Simulation summary

- LuTiAl6 (P4/mmm): MACE-MPA-0 (machine-learned potential) volume per atom 17 A^3/atom
- RuAl$_{7}$ (#2): PET-OMAD-S (machine-learned potential) volume per atom 15 A^3/atom
- HfTiOS (P63mc): rev-vdW-DF2 volume per atom 13 A^3/atom
- MgHgS$_{2}$ (#122): TPSS volume per atom 25 A^3/atom
- ZnO (#156): PET-OMat-S (machine-learned potential) volume per atom 12 A^3/atom [observed: ZnO (P63mc): volume = 11.90 Å³/atom (298 K, diffraction)]
- La$_{2}$AlSbTe$_{6}$ (#8): r2SCAN+D3(BJ)-ATM volume per atom 36 A^3/atom
- TiNbRh$_{4}$Al$_{2}$ (#25): GAM volume per atom 15 A^3/atom
- SrPdAuSi2 (I-4m2), -2.4% uniaxial strain along [110]: MACE-MPA-0 (machine-learned potential) volume per atom 19 A^3/atom
- Zn3PI3 (Pm), -2.4% uniaxial strain along [100]: DFT-LDA volume per atom 28 A^3/atom
- In$_{3}$Al$_{2}$N$_{5}$ (#119): HSE06 hybrid DFT volume per atom 13 A^3/atom
- CuAuIn4 (P4/mmm): optB88-vdW volume per atom 23 A^3/atom
- Mg$_{2}$FeH$_{6}$ (#225), 10 GPa: DFT-LDA volume per atom 6 A^3/atom [observed: Mg2FeH6 (Fm-3m) at ambient pressure: volume = 7.38 Å³/atom (diffraction)]